According to PBEsol, a freestanding sheet of ordered Ge₀.₂₅Sn₀.₇₅O has a calculated direct band gap of 2.665 eV.
According to PBE, trigonal B₂NP (#156) has a calculated direct band gap of 0.920 eV.
At the PBE level, MgZnO2 (P3m1) shows a calculated direct band gap of 1.717 eV. When MgZnO2 (alloy, P63mc) is measured, the band gap is 4.5 eV (film).
At the LDA level, SiGe (R3m) shows a calculated direct band gap of 0.738 eV.
At the GFN1-xTB (tight binding) level, rhombohedral GeSi₆C₇ (#160) (+1% uniaxial strain along [11-20]) shows a calculated direct band gap of 2.966 eV.
At the PBE+D3(BJ) level, SnPtS4 (P2/m) (-1.5% biaxial strain in the (001) plane) shows a calculated direct band gap of 1.019 eV.
According to GLLB-SC, orthorhombic HfSi₂O₆ (#21) (+3.6% shear strain between [100] and [001]) has a calculated direct band gap of 9.370 eV.
According to r2SCAN, monoclinic ordered PbS₀.₅Te₀.₅ (#12) has a calculated direct band gap of 0.833 eV.
According to PBE, a sheet of CdGeI6 has a calculated direct band gap of 0.468 eV.
According to LAK, rhombohedral ordered Cd₀.₂Hg₀.₈S (#160) has a calculated direct band gap of 0.355 eV.
At the B3PW91 level, trigonal Hg₂Cd₂S₃Se (#156) (-0.5% biaxial strain in the (11-20) plane) shows a calculated direct band gap of 0.849 eV.
According to r2SCAN, Ge2ZrHfO6 (Amm2) has a calculated direct band gap of 3.378 eV.